DFT results

* cubic Cd₄SeS₃ (space group P4̄3m): Stillinger-Weber (force field) volume 26 Å³/atom
* orthorhombic GeSiO₄ (space group Cmmm): PET-MAD-S 1.6 (machine-learned potential) volume 9 Å³/atom
* B2 MoTa: EAM (force field) volume 17 Å³/atom
* LiNbO3-type TaLiO₃: PBE volume 11 Å³/atom; vs experiment: volume = 10.57 Å³/atom (293 K, diffraction)
* rhombohedral NiLiOS (space group R3m): PET-OMat-S (machine-learned potential) (remark: doubtful: it relaxed to a cell whose proportions differ from the given one's by over 8%) volume 12 Å³/atom
* trigonal ZrHf₂C₃ (space group P3̄m1): PET-OMAD-S (machine-learned potential) volume 12 Å³/atom
* HfTiNbVO8 (space group Pm): PBEsol volume 11 Å³/atom
* rhombohedral LiNO₃ (space group R3̄c): PBE volume 10 Å³/atom
* inverse perovskite InTi₃N: PBE volume 15 Å³/atom
* rhombohedral BiNbLi₂O₆ (space group R3̄): SevenNet-l3i5 (machine-learned potential) volume 12 Å³/atom
* rh-In₂O₃: LDA volume 12 Å³/atom; vs experiment: volume = 12.61 Å³/atom (diffraction)
* wurtzite BAs: GFN1-xTB (tight binding) volume 13 Å³/atom; vs experiment: BAs (F-43m): volume = 13.63 Å³/atom (diffraction)